Simulation summary

[MACE-MPA-0 (machine-learned potential)] RuWV₄ in P4/mmm, #123 (remark: without LO-TO splitting): top optical phonon = 331 cm-1
[WC] MoMgCa₂O₆ in C2/m, #12 (remark: doubtful: it includes the strain energy of another functional's geometry): energy of formation = -2.79 eV/atom
[r2SCAN+rVV10] NbSnPtSe6 in R3: volume = 24.5 Å³/atom
[DFT-LDA] Ti₃SnC₂Se₂ in P3m1, #156 (remark: doubtful: it includes the strain energy of another functional's geometry): energy of formation = -0.71 eV/atom
[WC] Pb₂CaTe₃ in Immm, #71: computed band gap = 1.07 eV
[hybrid DFT (HSE06)] CdCr2VO6 in R3, +3% uniaxial strain along [11-20], other dimensions held: computed band gap = 2.38 eV
[evGW0@r2SCAN] bismuth dioxide in C2/c, #15, +1% (001) biaxial strain: computed band gap = 2.45 eV; vs measured: unstrained BiO2 (C2/c): band gap 2.0 eV (powder)
[hybrid DFT (HSE06)] K2MgI4 in Cmmm: volume = 47.1 Å³/atom
[hybrid DFT (HSE06)] PtPdYb₂Sb₂ in P-4m2, #115: volume = 24.3 Å³/atom
[DFT (PBEsol)] AlCoIrMn in P4₂22, #93: bulk modulus = 227 GPa
[r2SCAN+D3(BJ)] AsOF in P2₁, #4: computed smallest direct gap = 4.824 eV
[DFT (r2SCAN)] RuTa₈ in I4/mmm, #139, (100)-plane biaxial strain: +3%, cell clamped out of plane: density of states within about 0.2 eV of the Fermi level = 0.970 states/eV per atom, energy relative to the unstrained cell = 44.67 meV/atom, mean in-plane stress, positive in tension = 12.79 GPa